Calculated properties

| compound | symmetry | case | measured | method | remark | result |
|---|---|---|---|---|---|---|
| gamma-Ge3N4 | Fd-3m | - | shear modulus 141 GPa (γ, spinel, nanoindentation) | r2SCAN+rVV10 | - | G (polycrystalline average) 183 GPa; E_iso 443 GPa; Poisson's ratio (polycrystalline average) 0.207; C11 410 GPa; C12 173 GPa; C13 173 GPa |
| Au₂Ge₂La | I4/mmm | - | - | vdW-DF-cx | - | ΔH_f -0.64 eV/atom |
| KOs2O6 | Fd-3m | - | Debye temperature 280 K (β-pyrochlore) | vdW-DF2 | - | v_L 5.83 km/s; transverse sound velocity 3.39 km/s; Debye temperature T_D 450 K |
| NaO₄V₂ | C2/c | - | volume 11.58 Å³/atom (293 K, diffraction) | optB86b-vdW | - | volume per atom 11.2 Å3/atom |
| B2 PdSc | - | - | a = 3.283 Å (CsCl type) | PBE+D3 | - | a-axis length 3.267 Å |
| CaCuP2O7 | P21/c | - | - | LDA | - | a-axis length 5.155 Å; b-axis lattice constant 7.905 Å; lattice parameter c 13.010 Å; beta 111.67 ° |
| CrB-type NiZr | - | - | volume 16.65 Å³/atom (diffraction) | revPBE+D3 | - | volume per atom 16.0 Å3/atom |
| rhombohedral LaAlO3 | R-3c | - | volume 10.85 Å³/atom (diffraction) | revTPSS | - | volume per atom 10.9 Å3/atom |
| GaS₉SbTb₄ | Aea2 | - | - | HSE06 | - | ΔH_f -1.74 eV/atom |
| chalcopyrite CdGeP2 | I-42d | - | band gap 1.72 eV (chalcopyrite) | r2SCANh | - | calculated E_gap 1.79 eV |
| AuI₃Rb | C2/m | - | volume 40.85 Å³/atom (295 K, diffraction) | B3LYP | it relaxed far from the starting structure | volume per atom 50.5 Å3/atom |
| rock-salt RbBr | Fm-3m | - | a = 6.88 Å (rock salt) | HSE06+D3 | - | a-axis length 6.788 Å |
| zircon lutetium vanadate | - | - | - | vdW-DF2 | - | ΔH_f -3.33 eV/atom |
| CsCl-type RuZr | - | - | a = 3.253 Å (diffraction) | BLYP | - | a-axis length 3.313 Å |
| β-FeSe | P4/nmm | - | volume 19.66 Å³/atom (295 K, diffraction) | PBE+U | - | volume per atom 27.6 Å3/atom |
| wurtzite-derived N₃PZn₂ | - | structure relaxed at the r²SCAN level | - | PBE0 | - | calculated smallest direct gap 5.70 eV |
| CeB₄ (cerium tetraboride) | P4/mbm | - | - | r2SCAN+D3 | - | spin contribution to the Ce magnetic moment 0.12 μB |
| Cs2SO4 | Pnma | - | - | r2SCAN+D4 | without LO-TO splitting | highest-frequency Γ mode without LO–TO splitting 1136 cm^-1 |
| orthopyroxene-type manganese metagermanate | - | - | ordered moment 4.37 μB (orthopyroxene (enstatite type), for Mn, 1.1 K, first Mn sublattice, neutron diffraction) | vdW-DF3-opt2 | - | spin contribution to the Mn magnetic moment 4.01 μB |
| Ba2YTaO6 | Fm-3m | - | - | PBE+D3 | - | ε_∞ 4.60 |
| Ca₂MgSi₂O₇ (dicalcium magnesium disilicate) | P-42₁m | - | - | r²SCAN | - | energy of cohesion 6.13 eV/atom |
| rock-salt vanadium mononitride | Fm-3m | - | a = 4.136 Å (powder X-ray diffraction) | r2SCAN+rVV10 | - | a-axis length 4.138 Å |
| Ba₃ClO₁₀P₃ | Pca2₁ | - | a = 14.277, b = 5.597, c = 14.159 Å (293 K, diffraction, on the paper's own axes) | revTPSS | - | a-axis length 14.304 Å; b-axis lattice constant 5.609 Å; lattice parameter c 14.261 Å |
| CsInTe₂ | C2/c | geometry optimized at the r²SCAN+rVV10 level | - | TASK | - | calculated smallest direct gap 2.63 eV |